Simulation summary

HfPbS₃ (Pm3̄m) / LDA (VWN) (remark: doubtful) / hole eff. mass (directional harmonic avg.): 0.767 m_e
ZnMgO₂ (Pmmn) / HSE06 / calculated band-gap energy: 4.2 eV [lab value: ZnMgO2 (alloy, P63mc): band gap = 4.5 eV (film)]
PNO₂F₆ (C2/m), +1% biaxial strain in the (001) plane / BLYP+D3(BJ) / volume: 11 Å3/atom
Sn₃S₂Se₄ (P3̄m1), P-3m1 order with 33% unlike pairs / HSEsol / calculated smallest direct gap: 1.586 eV
NiMnF₆ (R3̄) / r2SCAN / Voigt–Reuss–Hill shear modulus: 40.73 GPa / aggregate Young's modulus Y (VRH): 91.36 GPa / C11: 81.03 GPa / C12: -10.28 GPa / C13: 36.14 GPa / C33: 119.7 GPa
C₄H₁₀N₄S₂ (P1̄), at 4 GPa / HSE06+D3 / volume: 8 Å3/atom
HfZrTiTe6 (Cm) / rev-vdW-DF2 / formation energy from the elements: -0.8 eV/atom
Au8InSn2 (C2/m), -1.5% biaxial strain in the (001) plane / HSE06 / calculated band-gap energy: 0.0 eV
ZrNbNi12Sb2 (I4/mmm) / PBEsol / formation energy from the elements: -0.3 eV/atom
InSH (P6̄m2), on the lattice of ScSH / r2SCAN / C13: 128.6 GPa / C33: 277.3 GPa / C44: 14.20 GPa / VRH Poisson's ratio: 0.443 / v_L (polycrystal): 5.487 km s⁻¹ / transverse acoustic velocity v_T in polycrystalline form: 1.758 km s⁻¹
Co2Ag2Cu3 (R3m), at 9 GPa / PBEsol / average DOS within approximately ±0.2 eV of the Fermi level: 0.764 states/eV per atom / electron spin polarization in an energy window around E_F: -59.61 % / maximum spin magnetic moment on a single atom: 1.576 μ_B
Al₃Ru₄Nb (Cmmm) / HSE06 (remark: without LO-TO splitting) / highest Γ-point phonon frequency: 387 1/cm
Al₂Co₂PtFeTi₂ (P4̄m2) / MS-B86bl / magnetic moment per atom: 0.2 Bohr magnetons per atom
tetrataenite (NiFe) / MACE-MPA-0 (machine-learned potential) / volume: 11 Å3/atom [lab value: volume = 11.49 Å³/atom (diffraction)]
AuCs₅AsP (R3m) / SevenNet-0 (machine-learned potential) / volume: 42 Å3/atom
Rb2UF6 (P-62m) / PBEsol (remark: doubtful: the gap is so narrow that the bands may be crossed or inverted) / calculated band-gap energy: 0.1 eV
Zn4SSe2Te (Pmm2), at 4 GPa / PBEsol (remark: doubtful) / long-wavelength refractive index n_∞ averaged over polarisation directions: 2.751
Mg3Hg4Se2Te5 (R3m), at 2 GPa / HSE06 / volume: 31 Å3/atom
Hg2Pb3SnS6 (P3m1) / TM / calculated smallest direct gap: 0.416 eV
CoTi (Pm3̄m), -1.2% uniaxial strain along [111] / BEEF-vdW (remark: doubtful) / magnetic moment per atom: 0.4 Bohr magnetons per atom
2H-NbS₂ (P6₃/mmc), -1% uniaxial strain along [11-20] / r²SCAN+D3(BJ) / volume: 19 Å3/atom
GaLiK₂F₆ (Fm3̄m), at 5 GPa / HSE06 / volume: 12 Å3/atom
AuAsSe (P21/m), at 1.5 GPa / r2SCAN (remark: doubtful) / smallest first-neighbour distance of selenium: 2.621 Å / distance from Se to its farthest first-shell neighbor: 3.108 Å
Cu₅PtCo (R3m), -2.4% biaxial strain in the (0001) plane / r2SCAN / magnetic moment per atom: 0.3 Bohr magnetons per atom